| formula | symmetry | system | experiment | theory | remark | result |
|---|---|---|---|---|---|---|
| Ce₃B₂C₃ | Cmmm | (111) surface | - | r2SCAN+rVV10 | - | surface energy per unit area 1.17 J/m^2 |
| Sb solute in Cu under −1.5 GPa at T = 320 °C | - | - | - | DFT-PBEsol | positive pressure is hydrostatic tension | exchange barrier 0.459 eV; solute relaxation volume 10.9 Å³; jump attempt frequency 3.22 THz |
| LaB₆ | Pm3̄m | - | density = 4.72 g/cm³ (cubic, CsCl type) | DFT-PBEsol | - | D_calc 4.80 g/cm³; density of states at the Fermi energy 0.12 per eV per atom |
| Ga₄Nb₅ | P6₃/mcm | (112̄1) surface | - | DFT (r2SCAN) | - | surface energy per unit area 2.25 J/m^2 |
| H\|Ge1Si1\|CCH at −2.5% strain with 20×10¹² holes per cm² | - | - | - | VASP (PBE, rigid bands) | - | Stark-induced change in the band gap 56 meV |
| Zr2Ga | I4/mcm | (211) surface | - | DFT (r2SCAN) | - | WF 4.05 eV |
| TiC on 2.8 nm HfO2 and 0.6 nm SiO2, cap plane with 2 Ta, oxygen plane with 3 vacant, contact plane with 4 vacant | - | - | - | DFT-PBE | - | work of separation (WoS) 10.3 J/m^2 |
| SnNa₂TeO₆ | P3̄1c | - | SnNa2TeO6 (P21/c): volume = 11.35 Å³/atom (diffraction) | DFT (r2SCAN) | - | cell volume per atom 13.2 Å³/atom |
| 475 °C-annealed GaAs with a GaP content of 10% and zinc doping of 10^20.25 cm⁻³ (growth conditions: 1000 °C, anion share 0.7, 10^−1 bar hydrogen) | - | - | - | VASP (PBEsol with hybrid band edges) | - | acceptor binding energy 0.0246 eV |
| AgCu₄La | F4̄3m | - | - | DFT (r2SCAN) | - | cell volume per atom 15.9 Å³/atom |
| Au₂CaO₄ | I4₁/a | - | - | r2SCAN+rVV10 | - | formation enthalpy -1.28 eV per atom |
| CaBaSiS₄ | Pnma | - | - | DFT-PBEsol | - | formation enthalpy -1.61 eV per atom |
| PtLuP | P6̄m2 | (101̄1) surface | - | PET-MAD (on structures that it relaxed, not DFT) | - | activation energy for dissociative chemisorption of CH₄(g) (ML potential energies and geometries) 0.89 eV |
| perovskite WNaO₃ | - | - | volume = 11.41 Å³/atom (diffraction) | DFT (r2SCAN) | - | cell volume per atom 11.7 Å³/atom |
| Ru₆SrP₄ | P6̄m2 | (202̄1) surface | - | RPBE | - | ΔE_N (RPBE) -1.33 eV |
| baddeleyite-type ScOF | - | - | - | DFT (r2SCAN) | - | D_calc 3.87 g/cm³; decomposition energy ΔEd (compound minus competing phases) -28 meV per atom; cohesive energy 6.66 eV per atom |